First-principles data

tetragonal intermetallic CoCu2Al2 in I4mm
functional: MACE-MPA-0 (machine-learned potential)
elastic stiffness constant C44: 99.38 GPa
Hill-averaged Poisson ratio: 0.344

trigonal intermetallic CoRu5Ni6Cu3 in P31m
functional: HSE06
density of states N(E) averaged over approximately EF ± 0.4 eV: 0.371 states/eV per atom
DOS spin polarization near EF: 12.14 %
largest local spin magnetic moment μ_spin: 2.159 μ_B

rhombohedral magnesium cobalt tungsten oxide Mg2CoWO6 in R3
functional: PBEsol+DMFT
long-time d-shell moment in the paramagnet (maximum over sites): 2.839 μ_B
largest unscreened (instantaneous) d-shell local moment: 2.870 μ_B

Fe7NiB4 in Amm2, neutral Fe vacancy (site 2 of 5), 36-atom cell, from the pure elements
functional: SevenNet-0 (machine-learned potential)
energy of formation: 2.10 eV

CdHgSe2 in P3m1, neutral Hg vacancy (site 2 of 3), 36-atom cell, from the pure elements
functional: PBEsol
energy of formation: 2.31 eV

hexagonal gadolinium oxide
functional: PBEsol
largest local spin magnetic moment μ_spin: 6.778 μ_B

hexagonal Y2CS(11-20) slab in P63/mmc, 5.5 Å thick film
functional: LDA
electron affinity χ: 3.42 eV

orthorhombic Sc3RhGaAl2Sn2(010) slab in Amm2, 17.9 Å thick film
functional: rev-vdW-DF2
remark: doubtful: it includes the strain energy of another functional's geometry
surface formation energy: 1.09 J/m²

trigonal NbTi2SiC4 in P3m1, C-site Ge (next to 3 Si and 1 Ti), sublattice concentration 1/16
functional: SOGGA
remark: doubtful: it includes the strain energy of another functional's geometry
substitutional energy: 1.42 eV

monoclinic ordered Hg0.4Zn0.6Se0.6Te0.4 in Cm, Zn-site Fe (site 1 of 3), sublattice concentration 1/9
functional: r2SCAN
total spin magnetic moment of the cell: 4 μ_B
largest local spin magnetic moment μ_spin: 3.374 μ_B

monoclinic NaBaScSi2O7 in P21/m, neutral O-site vacancy (site 4 of 5), 24-atom cell, chemical potentials of the pure elements
functional: r2SCAN+rVV10
energy of formation: 6.31 eV

tetragonal barium platinum iridium germanide BaPtIrGe2 in I-4m2, neutral Ge-site vacancy, 25-atom cell, chemical potentials of the pure elements
functional: HSE06
remark: doubtful: it includes the strain energy of another functional's geometry
energy of formation: 1.79 eV

monoclinic Li3SbNi2O6 in C2/m
functional: TASK
largest local spin magnetic moment μ_spin: 1.653 μ_B
measured: ordered moment = 1.62 μB (for Ni, at a low temperature, by neutron diffraction, on a powder)

monoclinic HgO (mercuric oxide) in C2
functional: MACE-MPA-0+D3(BJ) (machine-learned potential)
cell volume per atom: 16.8 Å³ per atom
measured: HgO (Imm2): volume = 16.13 Å³/atom (diffraction)

orthorhombic intermetallic PdZn5(010) slab in Cmmm, 11.5 Å thick film
functional: r2SCAN+SOC
remark: doubtful: it includes the strain energy of another functional's geometry
surface formation energy: 1.22 J/m²

monoclinic In4Ga2PAs5 in C2, neutral In-site vacancy (next to 4 As), 36-atom cell, chemical potentials of the pure elements
functional: r2SCAN+rVV10
energy of formation: 3.56 eV

tetragonal lanthanum iridium platinum phosphide La2Ir2Pt2P3(100) slab in I-4m2, 8.2 Å thick film
functional: r2SCAN
surface formation energy: 1.52 J/m²

trigonal RaSb2O6(11-20) slab in P-31m, 8.0 Å thick film
functional: HSEsol
remark: doubtful: it includes the strain energy of another functional's geometry
surface formation energy: 1.15 J/m²

rhombohedral Nb2CSb in R-3m
functional: PBEsol
remark: without LO-TO splitting
highest Γ-point phonon frequency: 651 cm-1

cubic intermetallic ScZrRuCo(110) slab in F-43m, 4.5 Å thick film
functional: PBEsol
density of states N(E) averaged over approximately EF ± 0.2 eV: 0.789 states/eV per atom

hexagonal BaPb2Br3I3 in P-6
functional: LDA
electron effective mass m*: 0.66 m0

Zr2AgSe4 in I41/amd, W substituting for Zr, 1 in 8
functional: optB86b-vdW
remark: doubtful: the average over energy may be far from the value at the Fermi level itself, and can even change the other way
density of states N(E) averaged over approximately EF ± 0.4 eV: 0.265 states/eV per atom

InGa2Al2P5 in I-4m2, Se substituting for P (next to 2 Ga and 2 In), 10% Se
functional: r2SCAN
unit cell dimension a: 3.945 Å
c-axis lattice parameter: 27.95 Å
average bond length at the dopant site (4 nearest neighbors): 2.613 Å
volume change per atom: 1.591 %

trigonal Mo3VSeTe7 in P3m1
functional: TM
remark: doubtful: the moment doesn't fit the electron count, so bands are partly filled on this k-mesh
calculated energy of the lowest unoccupied state relative to the highest occupied state: 0.000 eV

vanadium dioxide(R), vanadium-site Ru, doped with 25% ruthenium
functional: PBEsol+DMFT
long-time d-shell moment in the paramagnet (maximum over sites): 0.721 μ_B
largest unscreened (instantaneous) d-shell local moment: 1.605 μ_B

Zr3TiN4 in I4/mmm, (100) surface, 11.2 Å film
functional: LDA
electron work function: 2.87 eV

tetragonal Cd2HgS2Te in I-4m2, Te-site Bi, sublattice concentration 1/5
functional: r2SCAN
unit cell dimension a: 4.307 Å
c-axis lattice parameter: 18.65 Å
average bond length at the dopant site (4 nearest neighbors): 2.853 Å
volume change per atom: 0.706 %

CoPt6Ni5 in Cmmm, (010) surface, 17.1 Å film
functional: PBEsol
magnetic moment per atom: 0.63 μB per atom

orthorhombic Hf4TiC2N3 in Immm
functional: PBEsol
K0: 268 GPa

cubic rubidium rhodium hydride Rb3RhH6 in Fm-3m, Rb-site Sr (6-fold site), sublattice concentration 1/12
functional: LDA
calculated largest Eg near the Fermi energy: 1.937 eV
calculated energy of the lowest unoccupied state relative to the highest occupied state: 0.000 eV

tetragonal hafnium germanide Hf2Ge in I4/mcm, Ge-site Sb, sublattice concentration 1/8
functional: r2SCAN+SOC
density of states N(E) averaged over approximately EF ± 0.4 eV: 0.376 states/eV per atom

Ca8Mg2Rh, (001) film, about 13 Å thick (on the ordered crystal's own axes), with Sr for the outermost Ca
functional: r2SCAN
density of states N(E) averaged over approximately EF ± 0.2 eV: 0.939 states/eV per atom